First-principles data

ordered Ga₀.₂Al₀.₈As (Cm, No. 8), [001] axis strained uniaxially by -3%
functional: r2SCAN meta-GGA
lattice constant a: 13.28 Å
lattice constant b: 4.040 Å
lattice constant c: 9.533 Å
density: 4.087 g/cm³
mean distance to the nearest neighbour: 2.420 Å
shortest distance from As to its first shell of neighbours: 2.418 Å

ZrPtSi₂ (Pmn2₁, No. 31), biaxially strained by +1.2% in the (001) plane
functional: DFT (PBEsol)
lattice constant a: 4.114 Å
lattice constant b: 5.817 Å
lattice constant c: 5.237 Å
density: 9.076 g/cm³
mean distance to the nearest neighbour: 2.585 Å
shortest distance from Si to its first shell of neighbours: 2.532 Å

cubic BaZrO3 (Pm-3m), at 6 GPa
functional: DFT (PBEsol)
lattice constant a: 4.143 Å
density: 6.457 g/cm³
mean distance to the nearest neighbour: 2.243 Å
mean distance from the Ba site to its 12 nearest neighbours: 2.930 Å
experiment: BaZrO3 (cubic perovskite, Pm-3m) at ambient pressure: a = 4.193 Å; BaZrO3 (perovskite type, Pm-3m) at ambient pressure: density 6.232 g/cm³ (X-ray cell volume)

ordered Hf₀.₂₅Ti₀.₇₅O₂ (C2/m, No. 12), [001] axis strained uniaxially by +0.8%
functional: DFT (PBE)
lattice constant a: 9.334 Å
lattice constant b: 6.074 Å
lattice constant c: 4.745 Å
density: 5.557 g/cm³
mean distance to the nearest neighbour: 1.974 Å
shortest distance from Ti to its first shell of neighbours: 1.951 Å

Na4Mg2SeS3 (Fmm2), +1.5% uniaxial strain along [010]
functional: DFT (PBEsol)
lattice constant a: 8.802 Å
lattice constant b: 9.004 Å
lattice constant c: 12.84 Å
density: 2.061 g/cm³
mean distance to the nearest neighbour: 2.641 Å
shortest distance from Mg to its first shell of neighbours: 2.550 Å

B82 Ni₂In
functional: DFT (PBE)
lattice constant a: 4.310 Å
lattice constant c: 5.248 Å
density: 9.133 g/cm³
mean distance to the nearest neighbour: 2.534 Å
experiment: a = 4.19, c = 5.16 Å (B8_2)

ZnIn2Se4 (I-4), +1% biaxial strain in the (001) plane
functional: DFT (PBE)
lattice constant a: 5.868 Å
lattice constant c: 11.66 Å
density: 5.055 g/cm³
mean distance to the nearest neighbour: 2.547 Å
shortest distance from In to its first shell of neighbours: 2.639 Å
longest distance from In to its first shell of neighbours: 2.644 Å
experiment: unstrained ZnIn2Se4 (defect chalcopyrite, I-4): a = 5.711, c = 11.42 Å (298 K); unstrained ZnIn2Se4 (tetragonal, I-4): density 5.36 g/cm³ (directly measured, not X-ray)

NbW (P4/nmm, No. 129)
functional: r2SCAN meta-GGA
lattice constant a: 3.218 Å
lattice constant c: 13.02 Å
density: 13.64 g/cm³
mean distance to the nearest neighbour: 2.782 Å

RbAu₃Se₂ (P3̄m1, No. 164), [0001] axis strained uniaxially by +1.5%
functional: DFT (PBE)
lattice constant a: 6.256 Å
lattice constant c: 5.719 Å
density: 7.146 g/cm³
mean distance to the nearest neighbour: 2.695 Å
shortest distance from Se to its first shell of neighbours: 2.475 Å
longest distance from Se to its first shell of neighbours: 2.475 Å
experiment: unstrained RbAu3Se2 (P-3m1): a = 6.112 Å (single crystal, single-crystal diffraction)

demicheleite-(Cl) (BiSCl), biaxially strained by -1% in the (001) plane
functional: r2SCAN+D3(BJ)
lattice constant a: 7.731 Å
lattice constant b: 3.948 Å
lattice constant c: 10.09 Å
density: 5.963 g/cm³
mean distance to the nearest neighbour: 2.717 Å
shortest distance from Cl to its first shell of neighbours: 2.912 Å
experiment: BiSCl (Pnma): a = 7.75, b = 3.994, c = 9.976 Å (powder X-ray diffraction, on the paper's own axes); unstrained BiSCl (Pnma): density 6.04 g/cm³ (298 K, X-ray)

MnCoNi (P3m1, No. 156), biaxially strained by -3% in the (0001) plane
functional: DFT (PBEsol)
lattice constant a: 2.357 Å
lattice constant c: 6.062 Å
density: 9.821 g/cm³
mean distance to the nearest neighbour: 2.357 Å
shortest distance from Co to its first shell of neighbours: 2.357 Å
longest distance from Co to its first shell of neighbours: 2.478 Å

VMoO₅ (P4/n, No. 85), biaxially strained by -1.2% in the (001) plane
functional: rev-vdW-DF2
lattice constant a: 6.515 Å
lattice constant c: 4.349 Å
density: 4.082 g/cm³
mean distance to the nearest neighbour: 1.734 Å
shortest distance from V to its first shell of neighbours: 1.617 Å
longest distance from V to its first shell of neighbours: 1.617 Å
experiment: unstrained VMoO5 (P4/n): a = 6.608, c = 4.265 Å (diffraction)